Within r²SCAN+U, AgFeF5 (silver iron fluoride) (C2/c) is found to have a shear modulus of elasticity of 25 GPa and a modulus of elasticity of 61 GPa.

Within r²SCAN, intermetallic TcAl2 (I4/mmm) is found to have a cell volume per atom of 14.3 A^3/atom.

Within r²SCAN, intermetallic Ti3Ni4Bi4 (I-42m) is found to have a ρ of 9.36 g/cc, an E_hull (compound itself excluded from the hull) of -9 meV per atom and a crystal binding energy relative to isolated atoms of 4.09 eV/atom.

MnV3O6 (P1) was studied in r²SCAN+U, where its calculated band gap E_g equals 0.63 eV.

Within r²SCAN+U, NiIn2SnO6 (nickel indium tin oxide) (P21/c) is found to have a ρ of 7.30 g/cc.

Within r²SCAN+U, ZrVO3 (R-3) is found to have a K_0 of 163 GPa.

Within DFT (HSE06), ZnInMoO4 (zinc indium molybdenum oxide) (Imma) (start: HSE06) is found to have a HSE06 starting-point band gap for G0W0 of 1.61 eV.

Sr4C3 (strontium carbide) (P4/mmm) was studied in r²SCAN, where its ρ equals 2.87 g/cc, its crystal binding energy relative to isolated atoms equals 4.19 eV/atom and its DOS at E_F equals 0.34 per eV per atom.

V2Si (vanadium silicide) (I4/mmm) was studied in r²SCAN, where its cell volume per atom equals 12.9 A^3/atom.

Co2HfIn (Fm-3m) was studied in r²SCAN, where its ρ equals 11.19 g/cc, its E_hull (compound itself excluded from the hull) equals -58 meV per atom, its crystal binding energy relative to isolated atoms equals 4.86 eV/atom and its DOS at E_F equals 0.27 per eV per atom.

Cu5Si2S (P-1) was studied in r²SCAN, where its cell volume per atom equals 14.0 A^3/atom.

InGeTe (R-3m) was studied in r²SCAN+rVV10, where its shear modulus of elasticity equals 19 GPa and its modulus of elasticity equals 46 GPa.

Cu2ZnSiSeS3 (Cm) was studied in r²SCAN, where its K_0 equals 84 GPa.

Within r²SCAN+rVV10, PtIn2Se5 (platinum indium selenide) (I41) is found to have a net magnetization of 0.00 μ_B/atom.

intermetallic Cs3Li2InSn3 (Pnma) was studied in r²SCAN, where its ΔH_f equals -0.33 eV/atom.

Mg3RuO5 (magnesium ruthenium oxide) (Pmn21) was studied in r²SCAN, where its net magnetization equals 0.00 μ_B/atom.

intermetallic ZrNb2Fe4Co(10-14) surface (R3m) was studied in r²SCAN, where its surface energy σ equals 2.54 J m⁻².

Cr4Nb5O18 (P42nm) was studied in r²SCAN+U (remark: the magnetic order is undecided), where its net magnetization equals 0.00 μ_B/atom.

Within r²SCAN, full-Heusler MnCo2As is found to have a largest site-resolved magnetic moment of 3.43 μB, a μ_0M of 1.48 T, a Fermi-level spin polarization magnitude of 100 % and a min(E_non-FM) − E_FM of 224 meV per magnetic atom.

ordered Mg0.5Zn0.5O(10-10) surface (P3m1) was studied in r²SCAN, where its surface energy σ equals 1.31 J m⁻².

Within r²SCAN+rVV10, MgTaSbO6 (P-31m) is found to have a cell volume per atom of 11.5 A^3/atom.

Within r²SCAN+DMFT at 600 K with a fixed double counting, intermetallic Fe5Pt2 (R-3m) (double counting: fixed, bands: r2scan, kelvin: 600) is found to have a spectral weight on magnetic ions normalised to the total at the poorer edge of the DMFT energy gap, assigned 0 if there is no gap or a broad band sets it of 0.00 % and an average long-lived magnetic moment of the Fe atoms from DMFT of 2.38 μB.

Within r²SCAN, intermetallic MnCu4Ga(01-12) surface (P-3m1) is found to have a surface energy σ of 1.08 J m⁻².

Within r²SCAN+U, CoF3 (cobalt fluoride) (I41/a) is found to have a maximum altermagnetic splitting ΔE_max of 0.27 eV, an average altermagnetic (AM) splitting of opposite-spin bands of 0.057 eV and an energy by which the lowest altermagnetic ordering is favored over its best non-AM competitor of 7.5 meV per magnetic atom.

Y2Cr3S12 (yttrium chromium sulfide) (P-1) was studied in HSE06, where its ΔH_f equals -0.99 eV/atom.

Measurements on Ca2SiO4 (P21/c) find a volume of 12.32 Å³/atom (diffraction). Within r²SCAN, Ca2SiO4 (C2/c) is found to have a cell volume per atom of 12.8 A^3/atom.

ZrTaV2Se6 (zirconium tantalum vanadium selenide) (P3) was studied in r²SCAN+rVV10, where its cell volume per atom equals 20.8 A^3/atom.

Within r²SCAN, Mg2MoO5 (P-1) is found to have a ΔH_f of -2.56 eV/atom.

Within r²SCAN+rVV10, HfSiF8 (P42/m) is found to have a ΔH_f of -3.69 eV/atom.

Within r²SCAN, harmonic, LaMoN3 (lanthanum molybdenum nitride) (Pna21) is found to have a lowest zone-center optical phonon frequency from r2SCAN (imaginary modes shown as negative) of 81 cm-1, an ω_max(Γ) (r2SCAN, no LO-TO splitting) of 937 cm-1, a r2SCAN frequency of the softest cell-doubling mode (imaginary shown as negative) of 68 cm-1, a r2SCAN imaginary soft-mode frequency (most negative value, 0 if none) of 0 cm-1, a maximum phonon energy ħω_max (r²SCAN) of 937 cm-1 and a mode-averaged phonon frequency ω_avg from the r2SCAN meta-GGA of 357 cm-1.

CaMn2F6 (calcium manganese fluoride) (P-3m1) was studied in r²SCAN+U, where its net magnetization equals 0.00 μ_B/atom.

AlSi3 (aluminum silicide) (Pmma) was studied in r²SCAN, where its cell volume per atom equals 19.2 A^3/atom.